r²SCAN predicts that HgPb2Sn3Te6 [C2/m] has a near-Fermi-level density of states (DOS, window half-width ≈ 0.4 eV) of 0.287 states/eV per atom.
GGA-PBEsol predicts that KRbAuBr₃Cl [Pm] has a near-Fermi-level density of states (DOS, window half-width ≈ 0.4 eV) of 0.300 states/eV per atom, a Hill shear modulus of 6.70 GPa, a modulus of elasticity (Hill average) of 16.98 GPa, an ω_max(Γ) of the simulation cell of 239.0 1/cm, a mixing energy relative to Rb₂AuBr₃Cl and K₂AuBr₃Cl in the Amm2 structure of 0.574 meV per atom and a Poisson's ratio (Voigt–Reuss–Hill average) of 0.267.
r²SCAN predicts that AgSn2Bi3 [Cc] has a near-Fermi-level density of states (DOS, window half-width ≈ 0.4 eV) of 0.188 states/eV per atom.
OFR2 gives ScAgIn [Pm] a near-Fermi-level density of states (DOS, window half-width ≈ 0.4 eV) of 0.687 states/eV per atom.
rVV10 predicts that tin sesquisulfide (Sn₂S₃) [C2/m] has a near-Fermi-level density of states (DOS, window half-width ≈ 0.4 eV) of 0.434 states/eV per atom and an ω_max(Γ) of the simulation cell of 268.7 1/cm.
DFT-LDA predicts that Zr2Ti2SiGe [Imma] has a near-Fermi-level density of states (DOS, window half-width ≈ 0.4 eV) of 0.854 states/eV per atom.
When NbN (Fm-3m) is measured, the plasma energy is 10.6 eV (film, ellipsometry) and the plasma energy is 9.15 eV (film, Drude-Lorentz fit to a published dielectric function). GGA-PBEsol gives WC-type niobium nitride a near-Fermi-level density of states (DOS, window half-width ≈ 0.4 eV) of 0.158 states/eV per atom, a directionally averaged bare plasma frequency of 1.653 eV, a basal-plane Drude plasma energy ħω_p of 1.765 eV, a direction-averaged resistivity scaling figure of merit (ρ0λ) of 57.03 10⁻¹⁶ Ω m², a ρ0λ within the basal plane of 51.01 10⁻¹⁶ Ω m² and a c-axis resistivity–mean free path product of 74.64 10⁻¹⁶ Ω m².
DFT-LDA predicts that TiMo3S6Te2 [P3m1] has a near-Fermi-level density of states (DOS, window half-width ≈ 0.4 eV) of 0.194 states/eV per atom.
WC predicts that ordered Sr₁.₇₅Ca₀.₂₅As [R3m] (in the Sr₇CaP₄ lattice) has a near-Fermi-level density of states (DOS, window half-width ≈ 0.4 eV) of 0.491 states/eV per atom.
DFT-LDA predicts that LaIrGa₃ [Fmm2] has a near-Fermi-level density of states (DOS, window half-width ≈ 0.4 eV) of 0.555 states/eV per atom.
OFR2 predicts that YAuLi [Cm] has a near-Fermi-level density of states (DOS, window half-width ≈ 0.4 eV) of 0.720 states/eV per atom.
HSE gives La₂Ni₈PtSi [Immm] a near-Fermi-level density of states (DOS, window half-width ≈ 0.4 eV) of 0.438 states/eV per atom.
Measurements on Ni3Fe (Pm-3m) find an ordered moment of 2.99 μB (Cu3Au type, for Fe, ordered state). PBEsol+SOC gives awaruite (Ni₃Fe) a near-Fermi-level density of states (DOS, window half-width ≈ 0.4 eV) of 0.913 states/eV per atom, a highest spin moment of any atom of 2.856 μ_B and a magnitude of the largest atomic orbital magnetic moment of 0.056 μ_B.
r²SCAN predicts that Sc₃VO₆ [R3] (remark: doubtful: the run may have ended in a false, metastable or unconverged electronic or spin state) has a near-Fermi-level density of states (DOS, window half-width ≈ 0.4 eV) of 0.339 states/eV per atom, a degree of spin polarisation around EF of 100 % and an ω_max(Γ) of the simulation cell of 679.5 1/cm.
GGA-PBEsol gives Rh₃MgIn₂ [P-3m1] a near-Fermi-level density of states (DOS, window half-width ≈ 0.4 eV) of 0.269 states/eV per atom, a Hill shear modulus of 78.77 GPa, a modulus of elasticity (Hill average) of 203.6 GPa, an ω_max(Γ) of the simulation cell of 281.6 1/cm, a mixing energy relative to RhIn and RhMg in the Pm-3m structure of -104.6 meV per atom and a Poisson's ratio (Voigt–Reuss–Hill average) of 0.292.
r²SCAN predicts that Y₂ScPt₆Pd₃ [C2/m] has a near-Fermi-level density of states (DOS, window half-width ≈ 0.4 eV) of 0.647 states/eV per atom, an ω_max(Γ) of the simulation cell of 217.9 1/cm and a mixing energy relative to YPt₂Pd and ScPt₂Pd in the P4/mmm structure of 9.571 meV per atom.
HSE predicts that NiBiSe [Pmn21] has a near-Fermi-level density of states (DOS, window half-width ≈ 0.4 eV) of 0.417 states/eV per atom, a Hill shear modulus of 39.83 GPa, a modulus of elasticity (Hill average) of 104.3 GPa, a Poisson's ratio (Voigt–Reuss–Hill average) of 0.309, a longitudinal sound velocity vl (polycrystalline) of 3.916 km/s and a transverse wave speed cT in a polycrystalline solid of 2.059 km/s.
r²SCAN predicts that LaCr₂Si₂C [P4/mmm] has a near-Fermi-level density of states (DOS, window half-width ≈ 0.4 eV) of 0.633 states/eV per atom.
GGA-PBEsol predicts that Ca4Sn2Te7Se [Pm] (remark: doubtful) has a near-Fermi-level density of states (DOS, window half-width ≈ 0.4 eV) of 0.363 states/eV per atom.
BEEF-vdW predicts that KAgTe [P-62m] has a near-Fermi-level density of states (DOS, window half-width ≈ 0.4 eV) of 0.208 states/eV per atom.
HSEsol gives LaMo₂C₂ [I4/mmm] a near-Fermi-level density of states (DOS, window half-width ≈ 0.4 eV) of 0.384 states/eV per atom.
r2SCAN+SOC gives TaNbPt2Pd8 [C2/m] a near-Fermi-level density of states (DOS, window half-width ≈ 0.4 eV) of 0.602 states/eV per atom.
r2SCAN+SOC gives AlRh [Cmmm] a near-Fermi-level density of states (DOS, window half-width ≈ 0.4 eV) of 0.313 states/eV per atom.
rev-vdW-DF2 predicts that Ba4AlGaTe8 [Pm] has a near-Fermi-level density of states (DOS, window half-width ≈ 0.4 eV) of 0.110 states/eV per atom.
GGA-PBEsol predicts that Co2Si [Fm-3m] has a near-Fermi-level density of states (DOS, window half-width ≈ 0.4 eV) of 1.431 states/eV per atom.
HISS predicts that Sc2Pt4ZnCd [Cmmm] has a near-Fermi-level density of states (DOS, window half-width ≈ 0.4 eV) of 0.244 states/eV per atom, an ω_max(Γ) of the simulation cell of 295.3 1/cm and a mixing energy relative to ScPt₂Zn and ScPt₂Cd in the I4/mmm structure of 8.462 meV per atom.
r2SCAN+SOC gives Hf₂TiZr₆Ag₃ [Cmmm] ((001) biaxial strain, ε = +1.5%) a near-Fermi-level density of states (DOS, window half-width ≈ 0.4 eV) of 0.843 states/eV per atom.
optB86b-vdW gives ordered Pd₅Zn₀.₅Cd₀.₅ [C2/m] a near-Fermi-level density of states (DOS, window half-width ≈ 0.4 eV) of 1.169 states/eV per atom.
HSE predicts that LaNb₂Ru₃ [P4/mmm] has a near-Fermi-level density of states (DOS, window half-width ≈ 0.4 eV) of 0.446 states/eV per atom.
r²SCAN predicts that Sc₄BiSb₃Te₄ [I4mm] (in the Sc₄BiSb₃Se₄ lattice) has a near-Fermi-level density of states (DOS, window half-width ≈ 0.4 eV) of 0.392 states/eV per atom.
r²SCAN gives Ruddlesden-Popper Sr₃Fe₂O₆ (+1.5% [001]/[110] shear strain) (remark: not the ground state) a near-Fermi-level density of states (DOS, window half-width ≈ 0.4 eV) of 0.165 states/eV per atom, a degree of spin polarisation around EF of -50.40 %, a highest spin moment of any atom of 3.730 μ_B, a strain energy per atom of 0.566 meV per atom and a σ_shear of 0.873 GPa.
LAK predicts that ordered LaSn₀.₇₅Ge₀.₂₅ [Cm] has a near-Fermi-level density of states (DOS, window half-width ≈ 0.4 eV) of 0.673 states/eV per atom.